First-principles data

formula & symmetry & case & experiment & theory & remark & result \\
\hline
Sn2GeSi & No. 156 & - & - & DFT (r2SCAN) & - & unit-cell parameter a 4.246 Å; c 7.156 Å; calculated density 5.026 g/cc; average nearest-neighbor distance ⟨d_NN⟩ 2.587 Å; shortest Sn nearest-neighbour distance 2.599 Å; longest Sn bond length in the first coordination shell 2.735 Å \\
ε-InSe & P-6m2 & +2.4% uniaxial strain along [0001] & unstrained InSe (P-6m2): a = 4.005, c = 16.64 Å (X-ray diffraction); unstrained InSe (phase not stated): density = 5.55 g/cm³ & HSE06+D3 & - & unit-cell parameter a 4.022 Å; c 17.52 Å; calculated density 5.242 g/cc; average nearest-neighbor distance ⟨d_NN⟩ 2.640 Å; shortest Se nearest-neighbour distance 2.640 Å; longest Se bond length in the first coordination shell 2.640 Å \\
monoclinic Ga2O3 & - & (001) plane strained biaxially by +1% & Ga2O3 (beta (monoclinic), C2/m): a = 12.214, b = 3.037, c = 5.798 Å (on the paper's own axes); unstrained Ga2O3 (beta, C2/m): density = 5.88 g/cm³ & DFT (r2SCAN) & - & unit-cell parameter a 12.38 Å; length of lattice vector b 3.069 Å; c 5.777 Å; calculated density 5.845 g/cc; average nearest-neighbor distance ⟨d_NN⟩ 1.867 Å; shortest O nearest-neighbour distance 1.835 Å \\
Al3As2Sb & P63mc & - & - & DFT (r2SCAN) & - & unit-cell parameter a 4.120 Å; c 20.39 Å; calculated density 3.905 g/cc; average nearest-neighbor distance ⟨d_NN⟩ 2.497 Å \\
ZrHf2SSe5 & No. 156 & under 0.5 GPa & - & r2SCAN+rVV10 & - & unit-cell parameter a 3.737 Å; c 18.23 Å; calculated density 6.592 g/cc; average nearest-neighbor distance ⟨d_NN⟩ 2.645 Å; shortest Hf nearest-neighbour distance 2.664 Å; longest Hf bond length in the first coordination shell 2.664 Å \\
chalcopyrite ZnSiP2 & I-42d & at 10 GPa & ZnSiP2 (I-42d) at ambient pressure: density = 3.39 g/cm³ (X-ray); ZnSiP2 (tetragonal, I-42d) at ambient pressure: a = 5.407, c = 10.451 Å & DFT (r2SCAN) & - & unit-cell parameter a 5.219 Å; c 10.17 Å; calculated density 3.725 g/cc; average nearest-neighbor distance ⟨d_NN⟩ 2.221 Å; shortest Zn nearest-neighbour distance 2.284 Å; longest Zn bond length in the first coordination shell 2.284 Å \\
TiPt2Se4Te2 & P-3m1 & - & - & r2SCAN+rVV10 & - & unit-cell parameter a 3.792 Å; c 16.69 Å; calculated density 8.060 g/cc; average nearest-neighbor distance ⟨d_NN⟩ 2.587 Å \\
MgTa2O6 & No. 44 & - & - & DFT (r2SCAN) & - & unit-cell parameter a 5.590 Å; length of lattice vector b 7.486 Å; c 5.188 Å; calculated density 7.376 g/cc; average nearest-neighbor distance ⟨d_NN⟩ 1.952 Å \\
Mg2La3In & No. 65 & - & - & DFT (r2SCAN) & - & unit-cell parameter a 5.576 Å; length of lattice vector b 16.82 Å; c 4.012 Å; calculated density 5.118 g/cc; average nearest-neighbor distance ⟨d_NN⟩ 3.415 Å \\
Sr4SnTe5 & No. 139 & ε_[001] = +1.5%, uniaxial & - & DFT (r2SCAN) & - & unit-cell parameter a 4.689 Å; c 33.82 Å; calculated density 4.944 g/cc; average nearest-neighbor distance ⟨d_NN⟩ 3.312 Å; shortest Sn nearest-neighbour distance 3.304 Å; longest Sn bond length in the first coordination shell 3.316 Å \\
Al2PAs & No. 160 & - & - & DFT (r2SCAN) & - & unit-cell parameter a 3.940 Å; c 19.31 Å; calculated density 3.067 g/cc; average nearest-neighbor distance ⟨d_NN⟩ 2.392 Å; shortest P nearest-neighbour distance 2.371 Å; longest P bond length in the first coordination shell 2.397 Å \\
HfAu4 & No. 87 & ε_[001] = +0.5%, uniaxial & - & DFT (r2SCAN) & - & unit-cell parameter a 6.639 Å; c 4.044 Å; calculated density 18.00 g/cc; average nearest-neighbor distance ⟨d_NN⟩ 2.859 Å; shortest Hf nearest-neighbour distance 2.900 Å; longest Hf bond length in the first coordination shell 2.951 Å \\
MgInGaO4 & R3m & - & - & DFT (r2SCAN) & - & unit-cell parameter a 3.342 Å; c 25.29 Å; calculated density 5.555 g/cc; average nearest-neighbor distance ⟨d_NN⟩ 1.986 Å; shortest O nearest-neighbour distance 1.928 Å; longest O bond length in the first coordination shell 2.189 Å \\
Zr3NiO & Cmcm & -0.75% biaxial strain in the (010) plane & - & DFT (r2SCAN) & - & unit-cell parameter a 3.310 Å; length of lattice vector b 11.01 Å; c 8.721 Å; calculated density 7.278 g/cc; average nearest-neighbor distance ⟨d_NN⟩ 2.360 Å; shortest O nearest-neighbour distance 2.288 Å \\
HfNb2Mn & No. 71 & - & - & DFT (r2SCAN) & - & unit-cell parameter a 3.204 Å; length of lattice vector b 4.488 Å; c 9.397 Å; calculated density 10.30 g/cc; average nearest-neighbor distance ⟨d_NN⟩ 2.709 Å \\
TiIrCoGe & No. 119 & ε_[001] = -1%, uniaxial & - & DFT (r2SCAN) & - & unit-cell parameter a 3.886 Å; c 7.018 Å; calculated density 11.65 g/cc; average nearest-neighbor distance ⟨d_NN⟩ 2.618 Å; shortest Ti nearest-neighbour distance 2.618 Å; longest Ti bond length in the first coordination shell 2.748 Å \\
MgBi4O8 & No. 2 & - & - & hybrid DFT (HSE06) & - & unit-cell parameter a 6.275 Å; length of lattice vector b 6.246 Å; c 6.481 Å; calculated density 8.269 g/cc; average nearest-neighbor distance ⟨d_NN⟩ 2.135 Å; shortest O nearest-neighbour distance 2.074 Å \\
SrCa2Ga4 & Immm & - & - & DFT (r2SCAN) & - & unit-cell parameter a 4.249 Å; length of lattice vector b 4.625 Å; c 18.61 Å; calculated density 4.055 g/cc; average nearest-neighbor distance ⟨d_NN⟩ 2.832 Å \\
KGaH2 & Cmcm & - & - & hybrid DFT (HSE06) & - & unit-cell parameter a 5.439 Å; length of lattice vector b 12.01 Å; c 4.535 Å; calculated density 2.485 g/cc \\
Cd3Zn2Te5 & I-4m2 & - & - & hybrid DFT (HSE06) & - & unit-cell parameter a 4.508 Å; c 32.18 Å; calculated density 5.615 g/cc; average nearest-neighbor distance ⟨d_NN⟩ 2.743 Å \\
GaBP2 & No. 156 & - & - & DFT (r2SCAN) & - & unit-cell parameter a 3.507 Å; c 5.920 Å; calculated density 3.753 g/cc; average nearest-neighbor distance ⟨d_NN⟩ 2.082 Å; shortest B nearest-neighbour distance 1.980 Å; longest B bond length in the first coordination shell 2.117 Å \\
chalcopyrite ZnSnAs2 & - & (001) plane strained biaxially by +0.5% & unstrained ZnSnAs2 (I-42d): a = 5.852 Å, density = 5.53 g/cm³ (298 K, pycnometry) & hybrid DFT (HSE06) & - & unit-cell parameter a 5.914 Å; c 11.73 Å; calculated density 5.405 g/cc; average nearest-neighbor distance ⟨d_NN⟩ 2.523 Å; shortest Sn nearest-neighbour distance 2.621 Å; longest Sn bond length in the first coordination shell 2.621 Å \\
AlN & No. 225 & (111) plane strained biaxially by -1% & unstrained AlN (Fm-3m): a = 4.045 Å (powder); unstrained AlN (phase not stated): density = 3.26 g/cm³ (298 K, hexagonal) & DFT (r2SCAN) & - & unit-cell parameter a 4.009 Å; calculated density 4.226 g/cc; average nearest-neighbor distance ⟨d_NN⟩ 2.004 Å; shortest Al nearest-neighbour distance 2.004 Å; longest Al bond length in the first coordination shell 2.004 Å; out-of-plane strain ε_⊥ for the (111) orientation 0.144 % \\
N2Se3O2 & No. 15 & - & - & rVV10 & doubtful & unit-cell parameter a 16.15 Å \\
ZrTiTe4 & No. 12 & under 1 GPa & - & r2SCAN+D3(BJ) & - & unit-cell parameter a 14.64 Å; length of lattice vector b 3.850 Å; c 6.697 Å; calculated density 6.410 g/cc; average nearest-neighbor distance ⟨d_NN⟩ 2.797 Å; shortest Ti nearest-neighbour distance 2.783 Å \\
Zn2SiO4-III & - & - & a = 10.29, b = 6.671, c = 5.069 Å (synchrotron powder XRD, on the paper's own axes); Zn2SiO4 (willemite, R-3): density = 4 g/cm³ (specific gravity) & hybrid DFT (HSE06) & - & unit-cell parameter a 10.35 Å; length of lattice vector b 6.682 Å; c 5.099 Å; calculated density 4.200 g/cc; average nearest-neighbor distance ⟨d_NN⟩ 1.725 Å; shortest O nearest-neighbour distance 1.627 Å \\
CdPb3Sn2Te6 & No. 6 & under 3 GPa & - & DFT-PBEsol & - & unit-cell parameter a 6.232 Å; length of lattice vector b 4.375 Å; c 13.11 Å; calculated density 8.069 g/cc; average nearest-neighbor distance ⟨d_NN⟩ 3.057 Å; average distance from the Te site to its 6 nearest neighbors 3.101 Å \\
Lu2ScSn3O6 & No. 12 & - & - & DFT-PBEsol & - & unit-cell parameter a 5.706 Å; length of lattice vector b 9.874 Å; c 6.995 Å; calculated density 7.418 g/cc; average nearest-neighbor distance ⟨d_NN⟩ 2.181 Å; lattice angle β of the conventional cell 105.8 ° \\
rhombohedral perovskite LaAlO3 & - & ε_[11-20] = +2%, uniaxial & unstrained LaAlO3 (perovskite, R-3c): a = 3.78 Å, density = 6.532 g/cm³ (from unit-cell volume) & DFT (r2SCAN) & - & unit-cell parameter a 5.362 Å; c 13.08 Å; calculated density 6.459 g/cc; average nearest-neighbor distance ⟨d_NN⟩ 2.025 Å; shortest O nearest-neighbour distance 1.892 Å; longest O bond length in the first coordination shell 1.920 Å \\
ZrP2O6F2 & No. 164 & (0001) plane strained biaxially by +1% & - & r2SCAN+D3(BJ) & - & unit-cell parameter a 5.515 Å; calculated density 3.186 g/cc; average nearest-neighbor distance ⟨d_NN⟩ 1.569 Å; shortest O nearest-neighbour distance 1.511 Å; longest O bond length in the first coordination shell 1.511 Å \\
Fr4ClBr3 & No. 221 & - & - & DFT (r2SCAN) & - & unit-cell parameter a 7.402 Å; calculated density 4.779 g/cc; average nearest-neighbor distance ⟨d_NN⟩ 3.701 Å \\
Ba2Au4ZnGaIn2 & No. 21 & (001) plane strained biaxially by +2% & - & DFT (r2SCAN) & - & unit-cell parameter a 6.560 Å; length of lattice vector b 12.06 Å; c 6.300 Å; calculated density 9.512 g/cc; average nearest-neighbor distance ⟨d_NN⟩ 2.895 Å; shortest Ga nearest-neighbour distance 2.743 Å \\